First-principles data

Compound & Symmetry & Case & Theory & Remark & Result & observed \\
\hline
zirconium titanium oxide ZrTi3O8 & P2/m & -3% biaxial strain parallel to (010) & DFT-r2SCAN & without LO-TO splitting & highest zone-center phonon frequency 861 cm-1 & - \\
cubic SrTiO3 & Pm-3m & +2% uniaxial strain along [001] & DFT (LDA) & doubtful & hole mass (harmonic mean over directions) 1.181 m_e & - \\
Ge2 Nb1 Sb1 & R3m & - & PET-OMat-S (machine-learned potential) & doubtful: it relaxed to a cell whose proportions differ from the given one's by over 8%; without LO-TO splitting & highest zone-center phonon frequency 225 cm-1 & - \\
magnesium zinc oxide MgZn2O3 & Cm & +3.6% biaxial strain parallel to (100) & rigid-ion Morse (force field) & - & volume 12 Å³/atom & - \\
B1 P2 Sc1 & P-3m1 & +1.5% [0001] uniaxial strain & DFT (LDA) & - & theoretical band gap 0.0 eV & - \\
Al1 C2 Ge1 Zr4 & P-6m2 & - & SevenNet-0 (machine-learned potential) & - & elastic constant C44 51.04 GPa & - \\
Pb2NiWO6 & I4/m & - & DFT-PBE & doubtful & mean electron effective mass 0.73 m_e & - \\
Bi1 Se1 Te1 Tl1 & R3m & - & revPBE & - & theoretical smallest direct gap 0.266 eV & - \\
intermetallic MnAlPb & P4/nmm & at the lattice parameters of MnAlGe & DFT-PBEsol & - & density of states within about 0.2 eV of the Fermi level 0.577 states/eV per atom; spin polarisation near the Fermi level -64.92 %; largest spin moment on one atom 1.572 μB & - \\
Sn2S3Se & P3m1 & -0.5% biaxial strain in the (0001) plane & optB88-vdW & - & hole mass (harmonic mean over directions) 0.689 m_e; energy relative to the unstrained cell 0.488 meV/atom; mean in-plane stress, positive in tension -0.643 GPa & - \\
TiSiC2 & R3m & - & DFT-PBE & doubtful & density of states within about 0.2 eV of the Fermi level 0.307 states/eV per atom & - \\
Ge3 O8 Zn5 & Cm & at 1 gigapascals & DFT (LDA) & - & theoretical smallest direct gap 1.062 eV & - \\
M'-yttrium orthotantalate & - & - & DFT-PBEsol & - & density 7.630 g/cm³; mean distance to the nearest neighbour 1.978 Å; lattice constant a 5.105 Å; lattice constant b 5.422 Å; lattice constant c 5.287 Å; β of the conventional cell 96.74 ° & a = 5.11, c = 5.292 Å (XRD, on the paper's own axes); YTaO4 (M' monoclinic, P2/c): density 7.55 g/cm³ (lightly doped phosphor) \\
magnesium zinc oxide MgZn7O8 & Pm & -1.6% biaxial strain parallel to (010) & DFT-PBE & - & hole mass (harmonic mean over directions) 0.587 m_e; energy relative to the unstrained cell 3.671 meV/atom; mean in-plane stress, positive in tension -2.720 GPa & - \\
TiF & P63/mmc & at 10 GPa & DFT-r2SCAN & doubtful: it includes the strain energy of another functional's geometry & enthalpy relative to the P42/mmc structure 45.77 meV/atom & - \\
zinc tin oxide ZnSn7O8 & I4mm & - & DFT (LDA) & - & formation energy -1.5 eV/atom & - \\
intermetallic PtNi5Al2 & R-3m & - & WC & doubtful & density of states within about 0.2 eV of the Fermi level 0.780 states/eV per atom & - \\
Se & P3121 & -1.5% biaxial strain in the (0001) plane & r2SCAN+rVV10 & doubtful & hole mass (harmonic mean over directions) 0.343 m_e & unstrained Se (trigonal, P3121): hole mass 1.4 m_e (density-of-states) \\
orthorhombic perovskite strontium zirconium trioxide & Pnma & - & DFT (LDA) & - & volume 13 Å³/atom & volume 13.79 Å³/atom (diffraction) \\
IrSe2 & P-3m1 & -1.2% biaxial strain in the (0001) plane & PBE+D3(BJ) & - & density of states at the Fermi level 0.621 states/eV per atom; mean Fermi velocity 4.593 10⁵ m/s; energy relative to the unstrained cell 3.971 meV/atom; mean in-plane stress, positive in tension -2.646 GPa & - \\
aluminum bismuth iron oxide AlBiFe2O6 & C2/m & - & DFT-r2SCAN & not the ground state & net magnetic moment 0.6 μB/atom & - \\
YSc2In2N5 & R-3m & - & MACE-MPA-0 (machine-learned potential) & - & volume 13 Å³/atom & - \\
hafnium titanium germanide HfTiGe2 & Pmma & -2.4% [001] uniaxial strain & DFT-PBE & - & density of states within about 0.2 eV of the Fermi level 0.488 states/eV per atom & - \\
I1 Nb1 P1 & P-6m2 & - & PBE+D3(BJ) & - & formation energy -0.4 eV/atom & - \\
NiWSi4 & F222 & - & DFT-PBE & - & theoretical band gap 0.0 eV & - \\
SrFe2HfO6 & R32 & - & DFT-PBEsol & - & density of states within about 0.2 eV of the Fermi level 0.419 states/eV per atom; spin polarisation near the Fermi level -76.00 %; largest spin moment on one atom 2.586 μB & - \\
CoPd2Ni3 & C2 & - & DFT-PBEsol & - & lattice constant a 7.756 Å; lattice constant b 4.492 Å; lattice constant c 4.864 Å; density 10.35 g/cm³; mean distance to the nearest neighbour 2.516 Å; β of the conventional cell 122.0 ° & - \\
titanium zirconium silicide TiZrSi2 & Pmc21 & - & DFT-PBE & - & volume 16 Å³/atom & - \\
carborundum & P63/mmc & - & DFT-PBE & - & density 3.901 g/cm³; mean distance to the nearest neighbour 2.044 Å; lattice constant a 2.876 Å; lattice constant c 4.764 Å; shortest distance from Si to another atom 2.044 Å & SiC (2H, P63mc): density 3.214 g/cm³ \\
cesium hexaiodoplatinate(IV) & Fm-3m & +0.8% biaxial strain parallel to (111) & SevenNet-0 (machine-learned potential) & - & energy relative to the unstrained cell 0.193 meV/atom; mean in-plane stress, positive in tension 0.088 GPa & - \\
wurtzite gallium monophosphide & - & - & DFT-r2SCAN & - & theoretical band gap 1.7 eV & GaP (wurtzite, P63mc): band gap 2.13 eV (nanostructure, 4 K) \\
cubic dirubidium sulfide & - & at 3 gigapascals & HSE06@PBE & - & theoretical band gap 3.2 eV & - \\